Simulation summary

1. Ga2B4As3Sb3 (P3m1): PBEsol C33 218.1 GPa, C44 57.65 GPa, Poisson's ratio (Hill) 0.211, Vickers hardness (empirical model) 10.12 GPa, polycrystalline P-wave velocity 5.657 km s⁻¹, transverse sound velocity vt of the polycrystalline aggregate 3.425 km s⁻¹
2. CrRh₃ (Pm-3m): LDA orbital magnetic moment of the most magnetic element -0.008 Bohr magnetons
3. Li₃VS₃Te (R3m): r2SCAN average volume per atom 28.1 A^3/atom
4. Ta₇Pd₆ (R-3m): MACE-MPA-0 (machine-learned potential) min. optical phonon freq. at Γ (imag. as negative) 50.14 1/cm
5. Li₂ReI₆ (P-31m): MGGAC (remark: not the ground state) maximum site-projected spin moment 2.427 Bohr magnetons
6. Ni2CuSn (Fm-3m): MS1 E_form -0.14 eV per atom
7. FePdS₂ (P-6m2), -3% strain applied along the [0001] axis: HSE06 density of states N(E) averaged over approximately EF ± 0.2 eV 0.305 states/eV per atom, spin polarization near EF 37.60 %, maximum site-projected spin moment 2.653 Bohr magnetons
8. Mg₂Y₃ (P4/mmm), at 3 gigapascals: r2SCAN average volume per atom 27.1 A^3/atom
9. Ti₇C₂N₅ (C2/m), at 12 gigapascals: TPSS calculated VBM–CBM gap 0.00 eV
10. CO2 (P42/mnm), at 3 GPa: SevenNet-0+D3(BJ) (machine-learned potential) average volume per atom 11.6 A^3/atom [experiment: CO2 (Pa-3) at ambient pressure: volume = 14.82 Å³/atom (150 K, diffraction)]
11. Ta₃WTi₂C₆ (P-3m1), +0.5% strain applied along the [11-20] axis: PBEsol+DMFT largest lasting magnetic moment of any d shell in the paramagnetic regime 0.059 Bohr magnetons, largest instantaneous d-shell moment m_inst 1.508 Bohr magnetons, ratio of the quasiparticle effective mass to the band mass 1.030
12. BaCaAg2As2 (P-3m1), +1.5% uniaxial strain along [11-20]: HSE06 calculated VBM–CBM gap 0.46 eV